Simulation summary

crystal	space group	system	functional	remark	volume [Å³ per atom]	measured
In3Al3Sb3PAs2	Cm, monoclinic	-	DFT (PBEsol)	-	28	-
Mg2GeSnN4	Pc, monoclinic	-	MACE-MPA-0 (machine-learned potential)	-	13	-
Hf5N5O2	C2/m, monoclinic	-	AM05	-	11	-
Sr2FeOsO6	P4/mmm	P4/mmm order with 33% unlike pairs	PET-OMat-S (machine-learned potential)	-	13	-
rubidium iron telluride RbFeTe2	C2/c, monoclinic	-	DFT (PBE)	-	36	-
WTa3Se4Te4	P3m1, trigonal	uniaxial strain ∥ [0001]: +1%	rVV10	-	25	-
Sn2CSi5	Cmm2, orthorhombic	uniaxial strain ∥ [010]: -1.5%	DFT (PBE)	-	21	-
lead hafnium titanium oxide Pb2HfTiO6	Pmm2, orthorhombic	-	DFT (PBE)	-	14	-
intermetallic HfZn	Pm-3m, cubic	-	PET-OMat-S (machine-learned potential)	-	18	-
InAlAsSb	P3m1, trigonal	-	PBE+D3	-	29	-
intermetallic CaZn5	F-43m, cubic	-	PET-MAD-S 1.6 (machine-learned potential)	-	17	-
LaAl3C3	P63/mmc	+1.2% biaxial strain in the (0001) plane	DFT (PBEsol)	-	14	-
BaSrTiSnO6	Pmmm	-	LDA+U	-	13	-
zirconium silicide ZrSi	Cmmm, orthorhombic	Cmmm starting structure	PW91	-	18	ZrSi (Cmcm): volume 17.49 Å³/atom (diffraction)
NbZrSi2O8	I-4m2	-	DFT (PBE)	-	11	-
Cd6S3Se2Te	Cm	+1% uniaxial strain along [100]	DFT-LDA	-	27	-
cadmium mercury sulfide CdHgS2	P3m1, trigonal	uniaxial strain ∥ [11-20]: +1%	DFT-LDA	-	24	-
In4B4As3P5	Pmm2, orthorhombic	-	r2SCAN meta-GGA	-	19	-
GaAlN2	P3m1	-	DFT-LDA	-	11	-
tungsten sulfide WS2	P6_3/mmc, hexagonal	under an applied pressure of 1 GPa	MACE-MPA-0+D3(BJ) (machine-learned potential)	-	18	WS2 (P63/mmc) at ambient pressure: volume 17.68 Å³/atom (diffraction)
intermetallic MoFeAl6	C2/m, monoclinic	+2.4% (100) biaxial strain	EAM (force field)	doubtful: it relaxed to a cell whose proportions differ from the given one's by over 8%	17	-
zirconium palladium silicide ZrPdSi2	Pmn2_1, orthorhombic	uniaxial strain ∥ [001]: -1%	PET-MAD-S 1.6 (machine-learned potential)	-	16	-
hafnium nitride HfN	P6_3/mmc, hexagonal	starting model isostructural with NiAs	DFT (PBE)	-	12	HfN (Fm-3m): volume 11.53 Å³/atom (diffraction)
CoFe	P-6m2	-	SevenNet-l3i5 (machine-learned potential)	-	11	CoFe (Pm-3m): volume 11.66 Å³/atom (diffraction)
SnSi5Ge6	Pm, monoclinic	-	r2SCAN meta-GGA	-	23	-
aluminum nitride AlN	-	-0.8% (0001) biaxial strain	MEAM (force field)	-	10	unstrained AlN (P63mc): volume 10.43 Å³/atom (diffraction)
intermetallic Ti4AgCu3	Amm2, orthorhombic	-1% (001) biaxial strain	EAM (force field)	doubtful: it relaxed to a cell whose proportions differ from the given one's by over 8%	16	-
lithium iodide LiI	P6_3mc, hexagonal	-	DFT (PBE)	-	33	LiI (Fm-3m): volume 27.00 Å³/atom (diffraction)
SiSn	R-3m, rhombohedral	-	DFT (PBE)	-	28	-
cadmium oxide CdO	P4_2/mnm, tetragonal	-	MACE-MPA-0+D3(BJ) (machine-learned potential)	-	17	CdO (Fm-3m): volume 12.94 Å³/atom (diffraction)
LiBiHf2O6	C2/m	+1.6% biaxial strain in the (001) plane	MACE-MPA-0+D3(BJ) (machine-learned potential)	-	15	-
rutile TiO2	-	-	DFT (PBE)	-	11	volume 10.41 Å³/atom (diffraction)